First-principles data

At the PBEsol+D3(BJ) level, rhombohedral H4SnNBr3 (R3) (remark: doubtful: it relaxed to a cell whose proportions differ from the given one's by over 8%) shows an energy of formation of -0.96 eV per atom. At the r2SCAN level, orthorhombic CaIrGaSn (Cmc21) shows a lattice constant a of 4.274 Å, a lattice constant b of 10.61 Å, a lattice constant c of 7.283 Å, a density of 8.462 g/cm³, a mean distance to the nearest neighbour of 2.722 Å and a shortest distance from Ga to its first shell of neighbours of 2.609 Å. At the r2SCAN level, Ba2LaSbO6 (P4/mmm) shows an energy of formation of -2.65 eV per atom. According to r2SCAN0, triclinic C8H14O4 (P1) (-1% (010) biaxial strain) (remark: doubtful: the cell may not be fully relaxed) has a computed band gap of 7.88 eV. At the r2SCAN+D3(BJ) level, rhombohedral ordered Hf0.75Zr0.25Se2 (R-3m) shows a median energy of the optical transitions of 3.589 eV. According to r2SCAN, monoclinic Fe2NiPdTe8 (C2/m) (in the Fe2PdPtTe8 lattice) has a net moment of 0.19 μB per atom. According to OFR2, cubic K2AgRhCl6 (Fm-3m) has a hole mass (harmonic mean over directions) of 2.401 m_e. In experiments on LiNbO3 (R-3c), the volume is 10.29 Å³/atom (diffraction). According to r2SCAN+SOC, paraelectric LN has a volume of 10.6 Å³ per atom. At the PET-MAD-S 1.6 (machine-learned potential) level, monoclinic Ge3Sn3S4Se2 (C2/m) shows an energy of formation of -0.28 eV per atom. At the RPA@r2SCAN level, cubic MoIr (Pm-3m) shows an energy relative to the Pmma structure of 678.0 meV/atom. At the TM level, trigonal Ni5Cu3In4 (P3m1) (external pressure of 12 GPa) shows a density of states within about 0.4 eV of the Fermi level of 0.514 states/eV per atom. According to r2SCAN-L, V2Mo3 (R-3m) has a density of states within about 0.2 eV of the Fermi level of 0.622 states/eV per atom. At the r2SCAN-L level, orthorhombic potassium niobium oxide (Amm2) (+4.5% [001]/[100] shear strain) (remark: doubtful) shows a hole mass (harmonic mean over directions) of 1.698 m_e. According to revTPSS, CsLiZrF6 (P312) has a hole mass (harmonic mean over directions) of 2.680 m_e. At the SevenNet-0 (machine-learned potential) level, Ba3Nb2HfO9 (P-3m1) shows an energy of formation of -2.99 eV per atom. At the PBEsol level, Li2RaSiSe4 (I-42m) shows a mean electron mass of 0.40 electron masses. According to PBEsol, ZrCr2Pd9 (P4/mmm) has a computed band gap of 0.00 eV. At the PBEsol level, trigonal PbCdSnS3 (P3m1) (remark: doubtful) shows a mean electron mass of 0.25 electron masses. At the AK13 level, orthorhombic ordered BeGe0.5Si0.5As2 (Ama2) (remark: doubtful) shows a mean electron mass of 0.23 electron masses. At the PET-OMat-S (machine-learned potential) level, monoclinic Sr2CaMgCu4Sb4 (C2/m) (remark: without LO-TO splitting) shows a top optical phonon of 210 cm⁻¹. According to r2SCAN+D3(BJ), SNF (P-421c) (at 2 GPa) has an onset of strong absorption (10 per μm) of 4.546 eV, a reflectance at 589 nm of 11.44 %, a refractive index at 589 nm of 2.022, an extinction coefficient at 589 nm of 0.000, a refractive index at 193 nm of 2.201 and an extinction coefficient at 193 nm of 0.719. At the PBEsol level, ScPb2NbO6 (Amm2) shows a bulk modulus of 109 GPa. According to HSE06, In3Ga2P2As3 (Imm2) (-2.4% biaxial strain in the (010) plane) (remark: doubtful: the cell may not be fully relaxed) has a lattice constant b of 4.203 Å. According to HSE06+D3(BJ), C2H10N2O5 (P21212) (at 2 GPa) (remark: without LO-TO splitting) has a top optical phonon of 3407 cm⁻¹. At the PBEsol level, tetragonal MnAgIn2Te4 (I-42m) shows an elastic constant C13 of 34.12 GPa, an elastic constant C33 of 44.52 GPa, an elastic constant C44 of 16.32 GPa, a largest spin moment on one atom of 3.923 μB, a Poisson's ratio (Hill average) of 0.379 and a longitudinal speed of sound in a polycrystal of 3.015 km/s. According to rVV10, monoclinic C6H4BCl3N2S (C2/m) (remark: doubtful) has a hole mass (harmonic mean over directions) of 2.406 m_e. At the r2SCAN level, rhombohedral TiRhCoGe (R3m) (-0.8% (0001) biaxial strain) shows a largest spin moment on one atom of 1.551 μB. According to LDA, monoclinic CuPtCo2O4 (P2/m) has a density of states within about 0.2 eV of the Fermi level of 0.313 states/eV per atom. At the r2SCAN-L level, orthorhombic Ru5Si3 (Cmmm) shows a computed band gap of 0.00 eV. According to MACE-MPA-0 (machine-learned potential), trigonal CsGeO6I (P312) has a lowest optical phonon at the zone centre (negative if imaginary) of 37.29 cm⁻¹. At the HSE06 level, hexagonal titanium mononitride (P-6m2) shows a density of states within about 0.4 eV of the Fermi level of 0.127 states/eV per atom, a spin polarisation near the Fermi level of 1.65 % and a largest spin moment on one atom of 0.778 μB. In the lab, Ag (Fm-3m) at ambient pressure shows a volume of 16.87 Å³/atom (diffraction). According to TM, cubic elemental silver (Im-3m) (external pressure of 2 GPa) has a volume of 16.6 Å³ per atom.